{"compound": "NiPtSr2O6", "space_group": "No. 148", "system": "-0.5% biaxial strain in the (11-20) plane", "method": "DFT-PBEsol", "V/N [Å3/atom]": 12}
{"compound": "Cu3LuP2", "space_group": "No. 164", "method": "DFT-PBEsol", "V/N [Å3/atom]": 14}
{"compound": "Ag3KCs2O6", "space_group": "No. 12", "method": "DFT-PBEsol", "V/N [Å3/atom]": 18}
{"compound": "SnGe4Si7", "space_group": "No. 156", "system": "+3% biaxial strain in the (0001) plane", "method": "DFT-r2SCAN", "V/N [Å3/atom]": 23}
{"compound": "orthorhombic Re2U", "system": "+3% biaxial strain in the (001) plane", "method": "DFT-r2SCAN", "V/N [Å3/atom]": 18, "experiment": "unstrained Re2U (Cmcm): volume = 18.12 Å³/atom (diffraction)"}
{"compound": "Ba4As2O", "space_group": "I4mm", "method": "DFT-r2SCAN", "V/N [Å3/atom]": 33}
{"compound": "TaY2N3O", "space_group": "No. 71", "method": "DFT-PBEsol", "V/N [Å3/atom]": 13}
{"compound": "Fe2Co9Cu", "space_group": "P4/mmm", "method": "DFT-PBEsol", "V/N [Å3/atom]": 11}
{"compound": "SnAl2MgO6", "space_group": "No. 164", "system": "at 1.5 GPa", "method": "HSE06+D3", "V/N [Å3/atom]": 11}
{"compound": "LaRh6Ge4", "space_group": "P-6m2", "method": "DFT-r2SCAN", "V/N [Å3/atom]": 16}
{"compound": "Al4ZrTi2O12", "space_group": "R-3", "method": "DFT-PBEsol", "V/N [Å3/atom]": 10}
{"compound": "Au3Pd4Nb", "space_group": "No. 139", "method": "DFT-PBEsol", "V/N [Å3/atom]": 16}
{"compound": "CuFr2Cl5", "space_group": "No. 123", "system": "+1.5% biaxial strain in the (001) plane", "method": "DFT-PBEsol", "V/N [Å3/atom]": 33}
{"compound": "LiSbF6 (lithium hexafluoroantimonate(V))", "space_group": "No. 225", "method": "DFT (LDA)", "V/N [Å3/atom]": 14}
{"compound": "In5AlP4Sb2", "space_group": "No. 8", "method": "DFT-PBEsol", "V/N [Å3/atom]": 27}
{"compound": "CaTiIrAl", "space_group": "P4/nmm", "method": "PET-OMat-S (machine-learned potential)", "V/N [Å3/atom]": 17}
{"compound": "Al3RhNi2", "space_group": "No. 156", "method": "AM05", "V/N [Å3/atom]": 13}
{"compound": "Rh21NiPt2", "space_group": "Immm", "method": "DFT-PBEsol", "V/N [Å3/atom]": 14}
{"compound": "TiZrHfSiSe8", "space_group": "No. 82", "method": "DFT-r2SCAN", "V/N [Å3/atom]": 23}
{"compound": "PdTaTe4", "space_group": "No. 8", "system": "-1% biaxial strain in the (100) plane", "method": "rev-vdW-DF2", "V/N [Å3/atom]": 26}
{"compound": "Pb3SnNa4Br12", "space_group": "No. 87", "method": "DFT-r2SCAN", "V/N [Å3/atom]": 37}
{"compound": "AgAu", "space_group": "No. 221", "method": "DFT-PBEsol", "V/N [Å3/atom]": 17}
{"compound": "HfSc2Ca3O9", "space_group": "No. 164", "method": "MACE-MPA-0 (machine-learned potential)", "V/N [Å3/atom]": 14}
{"compound": "PtCoIrTi", "space_group": "No. 216", "method": "DFT (LDA)", "V/N [Å3/atom]": 14}
{"compound": "Cu2SiSe3", "space_group": "No. 14", "system": "+1.5% biaxial strain in the (001) plane", "method": "DFT-PBEsol", "V/N [Å3/atom]": 20}
{"compound": "scheelite-type potassium pertechnetate", "space_group": "No. 88", "system": "-0.8% biaxial strain in the (001) plane", "method": "rSCAN", "V/N [Å3/atom]": 16, "experiment": "unstrained KTcO4 (I41/a): volume = 16.99 Å³/atom (diffraction)"}
{"compound": "KAl2TaO6", "space_group": "R-3", "method": "DFT-HSE06", "V/N [Å3/atom]": 12}
{"compound": "In2Si2O7", "space_group": "C2/m", "system": "+1.6% uniaxial strain along [001]", "method": "DFT-PBEsol", "V/N [Å3/atom]": 12, "experiment": "unstrained In2Si2O7 (C2/m): volume = 11.89 Å³/atom (300 K, diffraction)"}
{"compound": "WS2", "space_group": "P-6m2", "system": "at 3 GPa", "method": "GFN1-xTB (tight binding)", "remark": "doubtful: it relaxed to a cell whose proportions differ from the given one's by over 8%", "V/N [Å3/atom]": 18, "experiment": "WS2 (R3m) at ambient pressure: volume = 17.74 Å³/atom (diffraction)"}
{"compound": "RhCrCoSe4", "space_group": "No. 8", "system": "spins parallel", "method": "DFT (LDA)", "V/N [Å3/atom]": 16}
{"compound": "RhTa4Si", "space_group": "No. 97", "method": "DFT-PBEsol", "V/N [Å3/atom]": 16}
{"compound": "AuAgK2Rb2P2", "space_group": "No. 6", "system": "-1.5% biaxial strain in the (010) plane", "method": "DFT-PBEsol", "V/N [Å3/atom]": 28}